DFT results

Zn<sub>4</sub>Al<sub>3</sub> [P6<sub>3</sub>/m, hexagonal]; DFT (LDA); near-Fermi-level density of states (DOS, window half-width ≈ 0.4 eV) 0.338 states/eV per atom
Pt<sub>3</sub>AgAuCu<sub>2</sub> [P1, triclinic]; DFT (r2SCAN); near-Fermi-level density of states (DOS, window half-width ≈ 0.4 eV) 0.565 states/eV per atom; mixing enthalpy with respect to C2/m Pt<sub>3</sub>Ag<sub>2</sub>Cu<sub>2</sub> and C2/m Pt<sub>3</sub>Au<sub>2</sub>Cu<sub>2</sub> -3.393 meV atom⁻¹
V5MoSi2 [P-4m2], Ti substituting for V (site 1 of 2), 1 in 20; hybrid DFT (HSE06); near-Fermi-level density of states (DOS, window half-width ≈ 0.4 eV) 0.789 states/eV per atom
LaNi<sub>3</sub>Cu<sub>2</sub> [P6/mmm, hexagonal], neutral La vacancy, 36 atoms per supercell; hybrid DFT (HSE06); near-Fermi-level density of states (DOS, window half-width ≈ 0.4 eV) 0.363 states/eV per atom
ordered W<sub>0.5</sub>Mo<sub>0.5</sub>Ge<sub>0.5</sub>Si<sub>1.5</sub> [Cmcm, orthorhombic]; WC; near-Fermi-level density of states (DOS, window half-width ≈ 0.4 eV) 0.152 states/eV per atom
Ti<sub>5</sub>Mo<sub>3</sub> [Pmm2, orthorhombic], Ti-site Mn (site 1 of 4), 1 out of 20; SG4; near-Fermi-level density of states (DOS, window half-width ≈ 0.4 eV) 1.393 states/eV per atom
Sr2Zn4InAl3 [P-4m2], neutral Al vacancy (4-fold site), 30-atom cell; HSE03; near-Fermi-level density of states (DOS, window half-width ≈ 0.4 eV) 0.385 states/eV per atom
ScRh<sub>3</sub>B<sub>4</sub> [P6<sub>3</sub>/m, hexagonal], neutral Rh vacancy, 32 atoms per supercell; mBEEF; near-Fermi-level density of states (DOS, window half-width ≈ 0.4 eV) 0.230 states/eV per atom
TaSn<sub>2</sub>PtSe<sub>8</sub> [P3m1, trigonal], Se-site S (site 5 of 8), 1 out of 32; DFT (r2SCAN); near-Fermi-level density of states (DOS, window half-width ≈ 0.4 eV) 0.191 states/eV per atom
MgAu<sub>6</sub>Ag [P-6m2, hexagonal], neutral H in an interstitial position, 24 atoms per supercell; hybrid DFT (HSE06); near-Fermi-level density of states (DOS, window half-width ≈ 0.4 eV) 0.247 states/eV per atom
Ni<sub>2</sub>InBi [P-6m2, hexagonal], neutral Bi vacancy (site 1 of 2), 36 atoms per supercell; hybrid DFT (HSE06); near-Fermi-level density of states (DOS, window half-width ≈ 0.4 eV) 0.452 states/eV per atom
La2Pt3PdSn2 [P3m1], neutral La vacancy (8-fold site), 32-atom cell; DFT (r2SCAN); near-Fermi-level density of states (DOS, window half-width ≈ 0.4 eV) 0.518 states/eV per atom
Hf<sub>3</sub>Zr<sub>7</sub>Ga<sub>3</sub>Sb<sub>3</sub> [P-62m, hexagonal], neutral Hf on the Zr site (15-fold site), 32 atoms per supercell; DFT (r2SCAN); near-Fermi-level density of states (DOS, window half-width ≈ 0.4 eV) 0.549 states/eV per atom
TiWN2 [P3m1], neutral W vacancy (site 2 of 2), 32-atom cell; DFT-PBEsol; near-Fermi-level density of states (DOS, window half-width ≈ 0.4 eV) 0.600 states/eV per atom
YMnCo4 [F-43m], Cd substituting for Mn, 1 in 4; DFT-PBEsol; near-Fermi-level density of states (DOS, window half-width ≈ 0.4 eV) 1.103 states/eV per atom; spin polarisation in the vicinity of the Fermi level -61.31 %; M<sub>tot</sub> per cell 32.91 μ_B; largest atomic spin magnetic moment 3.696 μ_B
Ti<sub>4</sub>Cr<sub>2</sub>C<sub>3</sub>N<sub>3</sub> [P3m1, trigonal], C-site Si (site 3 of 3), 1 out of 12; DFT (r2SCAN); near-Fermi-level density of states (DOS, window half-width ≈ 0.4 eV) 0.243 states/eV per atom; spin polarisation in the vicinity of the Fermi level -19.56 %; M<sub>tot</sub> per cell 14.42 μ_B; largest atomic spin magnetic moment 2.736 μ_B
ordered Ga<sub>0.25</sub>Al<sub>0.75</sub>P<sub>0.25</sub>Sb<sub>0.75</sub> [R3m, rhombohedral], neutral P on the Al site (site 2 of 3), 32 atoms per supercell; HSEsol; near-Fermi-level density of states (DOS, window half-width ≈ 0.4 eV) 0.079 states/eV per atom
2H-niobium diselenide [P6<sub>3</sub>/mmc, hexagonal], Nb-site Sc, 12.5% Sc doping; r2SCAN+D3(BJ) (remark: doubtful: the cells may differ in a second way, such as a distortion that only some of them made, so their differences needn't come from the stated change); near-Fermi-level density of states (DOS, window half-width ≈ 0.4 eV) 0.511 states/eV per atom
fcc palladium, Ta on a lattice site, 3.7% Ta doping; DFT (r2SCAN); near-Fermi-level density of states (DOS, window half-width ≈ 0.4 eV) 1.366 states/eV per atom
SnGe11 [P1]; hybrid DFT (HSE06); near-Fermi-level density of states (DOS, window half-width ≈ 0.4 eV) 0.014 states/eV per atom
V<sub>6</sub>RhGa [Pm-3, cubic]; DFT (LDA); near-Fermi-level density of states (DOS, window half-width ≈ 0.4 eV) 1.148 states/eV per atom
La8Ge5Sn [I-4], neutral Sn-on-Ge antisite (site 1 of 2), 28-atom cell; r2SCAN+D3(BJ)-ATM+SOC; near-Fermi-level density of states (DOS, window half-width ≈ 0.4 eV) 0.404 states/eV per atom
Hf<sub>4</sub>FeZn [P4/mmm, tetragonal]; hybrid DFT (HSE06) (remark: doubtful: a missing or small moment may come from starting with too little spin, or none); near-Fermi-level density of states (DOS, window half-width ≈ 0.4 eV) 0.502 states/eV per atom
Ba2FeWO6 [Fm-3m]; DFT-PBEsol; near-Fermi-level density of states (DOS, window half-width ≈ 0.4 eV) 0.257 states/eV per atom; spin polarisation in the vicinity of the Fermi level -99.68 %; largest atomic spin magnetic moment 3.583 μ_B [expt.: Ba2FeWO6 (I4/m): ordered moment = 3.49 μB (for Fe, 10 K, neutron powder diffraction)]
BaLaAl2Ge2 [P-3m1], Hg substituting for Al, 1 in 8; vdW-DF3-opt1; near-Fermi-level density of states (DOS, window half-width ≈ 0.4 eV) 0.465 states/eV per atom
VFePt<sub>2</sub> [P4/mmm, tetragonal], neutral vanadium on the Fe site, 32 atoms per supercell; DFT (LDA) (remark: doubtful); near-Fermi-level density of states (DOS, window half-width ≈ 0.4 eV) 0.942 states/eV per atom; spin polarisation in the vicinity of the Fermi level -37.47 %; M<sub>tot</sub> per cell 7.976 μ_B; largest atomic spin magnetic moment 2.132 μ_B
Sr<sub>2</sub>SnGe<sub>2</sub> [P4/mbm, tetragonal], neutral Ge on the Sn site, 30 atoms per supercell; r2SCAN+SOC (remark: doubtful: the cell's symmetry or starting geometry may have kept it from a lower structure); near-Fermi-level density of states (DOS, window half-width ≈ 0.4 eV) 0.432 states/eV per atom
Ta<sub>2</sub>V<sub>3</sub>W [R-3m, rhombohedral], neutral Ta on the W site, 24 atoms per supercell; DFT-PBEsol; near-Fermi-level density of states (DOS, window half-width ≈ 0.4 eV) 0.874 states/eV per atom
Ti<sub>5</sub>NbIr<sub>6</sub> [Immm, orthorhombic]; DFT-PBEsol; near-Fermi-level density of states (DOS, window half-width ≈ 0.4 eV) 0.608 states/eV per atom
YPd<sub>5</sub>Te [P4/mmm, tetragonal]; DFT (r2SCAN); near-Fermi-level density of states (DOS, window half-width ≈ 0.4 eV) 0.349 states/eV per atom
Hf4NiSn [P4/mcc], Bi substituting for Sn, 1 in 4; r2SCAN+SOC; near-Fermi-level density of states (DOS, window half-width ≈ 0.4 eV) 0.947 states/eV per atom
CuAu2Te4 [C2/m], neutral B interstitial, 28-atom cell; hybrid DFT (HSE06); near-Fermi-level density of states (DOS, window half-width ≈ 0.4 eV) 0.390 states/eV per atom